We ran GGA-PBEsol on tetragonal barium iron phosphide BaFe2P2 [I4/mmm] and found that its volume is 17.2 Å³/atom. In the lab, BaFe2P2 (I4/mmm) shows a volume of 18.35 Å³/atom (diffraction).
When hexagonal chromium cobalt gallium arsenide Cr3Co3GaAs2 [P-62m] is calculated with GGA-PBE, the volume is 13.1 Å³/atom.
We ran r²SCAN+rVV10 on orthorhombic calcium aluminum phosphide Ca3AlP3 [Pnma] and found that its volume is 22.5 Å³/atom.
When hexagonal sodium ruthenium rhodium boride Na2Ru3Rh3B4 [P6/mmm] is calculated with r²SCAN, the volume is 12.9 Å³/atom.
We ran r²SCAN+rVV10 on orthorhombic Li6AsTeI [Cmcm] and found that its volume is 21.7 Å³/atom.
We ran r²SCAN+rVV10 on orthorhombic cesium aluminum bromide CsAlBr4 [Pnma] and found that its volume is 36.5 Å³/atom. As measured, it has a volume of 38.05 Å³/atom (293 K, diffraction).
We ran r²SCAN on triclinic lead bismuth copper oxide PbBi2CuO5 [P-1] and found that its volume is 17.6 Å³/atom.
When rhombohedral CsPF6 [R-3m] is calculated with r²SCAN+rVV10, the volume is 15.8 Å³/atom.